First-principles data

When Lu3ORh (R-3c, No. 167) is calculated with PET-OMat-S (machine-learned potential), the shear modulus (Hill average) is 41.91 GPa, the Young's modulus (Hill average) is 110.6 GPa, the elastic constant C11 is 160.4 GPa, the elastic constant C12 is 94.04 GPa, the elastic constant C13 is 58.09 GPa and the elastic constant C33 is 175.9 GPa. We ran SCAN on CoPt7Si2 (I4/mmm) (remark: doubtful: the cell isn't fully relaxed) and found that its density of states within about 0.2 eV of the Fermi level is 0.637 states/eV per atom, its spin polarisation near the Fermi level is -33.85 % and its largest spin moment on one atom is 2.362 μB. In the lab, CSi (β (3C), F-43m) shows a bulk modulus of 225 GPa (298 K, from elastic constants). When CSi (Pnnm, No. 58) is calculated with SevenNet-0 (machine-learned potential), the bulk modulus is 163 GPa. We ran HSE06 on GaPdRhTi (F-43m, No. 216) (remark: doubtful: it includes the strain energy of another functional's geometry) and found that its formation energy is -0.89 eV/atom. When C16H48Ge4In2P2 (P-1) is calculated with DD-r²SCANH, the theoretical smallest direct gap is 6.422 eV. In the lab, InGaP2 (phase not stated) shows a band gap of 1.83 eV (p-type). When InGaP2 (P3m1) (-1.5% biaxial strain in the (0001) plane) is calculated with vdW-DF-cx, the theoretical band gap is 0.76 eV. We ran PBEsol on Cu2Ni7 (C2/m, No. 12) and found that its theoretical band gap is 0.00 eV. When Mg2Pb2SSe3 (P4mm, No. 99) is calculated with PET-OMAD-S (machine-learned potential), the bulk modulus is 50 GPa. When AgCu3Al6 (P3m1) is calculated with PET-OMat-S (machine-learned potential) (remark: without LO-TO splitting), the highest zone-center phonon frequency is 334 cm-1. When Br2HgMn (C2/m, No. 12) is calculated with PBEsol, the density is 6.063 g/cm³, the mean distance to the nearest neighbour is 2.914 Å, the lattice constant a is 18.94 Å, the lattice constant b is 3.740 Å, the lattice constant c is 6.464 Å and the β of the conventional cell is 96.55 °. When C7H11NO5 (P-1, No. 2) (+2% uniaxial strain along [010], other dimensions held) is calculated with HSE06+D3(BJ), the theoretical band gap is 3.91 eV. We ran r²SCAN-L on Ag5Pt2Rh (P3m1, No. 156) (remark: doubtful) and found that its largest spin moment on one atom is 0.266 μB. As measured, unstrained Cu2S4SnZn (I-4) has a volume of 20.02 Å³/atom (293 K, diffraction). When Cu2S4SnZn (Ama2, No. 40) (+0.8% uniaxial strain along [100]) is calculated with PBEsol, the volume is 19.6 Å³/atom. We ran LDA on CoLiRbSe2 (I-4m2, No. 119) (remark: not the ground state) and found that its density of states within about 0.2 eV of the Fermi level is 0.736 states/eV per atom, its spin polarisation near the Fermi level is -41.35 % and its largest spin moment on one atom is 1.836 μB. When Ta4Fe5Ge (P4/mmm) is calculated with r2SCAN, the volume is 14.2 Å³/atom. We ran PBEsol on Cd2La5Sn (I4/mcm, No. 140) (-3.6% biaxial strain in the (001) plane, other dimensions held) and found that its density of states within about 0.4 eV of the Fermi level is 1.193 states/eV per atom, its energy relative to the unstrained cell is 28.50 meV/atom and its mean in-plane stress, positive in tension is -4.625 GPa.